compound, symmetry, case, measured, theory, atomic volume [Å³/atom]
monoclinic NaMgBO3, C2/c, -, "volume = 10.02 Å³/atom (295 K, diffraction)", r2SCAN, 9.9
hexagonal Hf6NiSb2, P-62m, -, -, PBEsol, 20.0
double perovskite Ca2InTaO6, -, -, -, HSE06, 12.5
monoclinic CaCu16Cd7Si8S32, Cm, -, -, HSE06, 19.6
orthorhombic Sc2InTe4, Cmcm, -, -, r2SCAN, 29.8
L12 ZrRh3, -, no spin, ZrRh3 (Pm-3m): volume = 15.14 Å³/atom (diffraction), r2SCAN, 15.2
tetragonal ordered MgTe0.6Se0.4, I-4m2, -, -, r2SCAN, 30.6
monoclinic SrPr7Nb8O32, C2, -, -, r2SCAN, 13.7